Calculated properties

- monoclinic CaAgSbTe3 in P2_1/m: r²SCAN+rVV10 calculated least direct gap with spin-orbit coupling 0.79 eV
- rhombohedral Cu6Hg3As4S12 in R3: r2SCAN calculated least direct gap with spin-orbit coupling 0.52 eV
- monoclinic Cs2TaClF6 in C2/m: r2SCAN calculated least direct gap with spin-orbit coupling 3.53 eV
- tetragonal HfTi2Ni4Sb4 in I-42m: r2SCAN calculated least direct gap with spin-orbit coupling 1.10 eV
- trigonal Na2IrAgH6 in P-3m1: r2SCAN calculated least direct gap with spin-orbit coupling 2.79 eV
- tetragonal lithium thioantimonate in I-42m: r2SCAN calculated least direct gap with spin-orbit coupling 2.68 eV
- tetragonal K2TlGaO4 in I-4: r2SCAN calculated least direct gap with spin-orbit coupling 1.85 eV
- beta-mercuric iodate: r²SCAN+rVV10 calculated least direct gap with spin-orbit coupling 3.17 eV
- monoclinic Ag2ThBr8 in C2/m: r²SCAN+rVV10 calculated least direct gap with spin-orbit coupling 1.79 eV
- monoclinic TlBi5S8 in Cm: r²SCAN+rVV10 calculated least direct gap with spin-orbit coupling 0.91 eV
- monoclinic bismuth tantalate in C2/c: r2SCAN calculated least direct gap with spin-orbit coupling 2.58 eV [lab value: BiTaO4 (P-1): band gap = 3.06 eV (powder, UV-vis diffuse reflectance)]
- monoclinic Rb6UMo4O18 in C2/c: r2SCAN calculated least direct gap with spin-orbit coupling 2.50 eV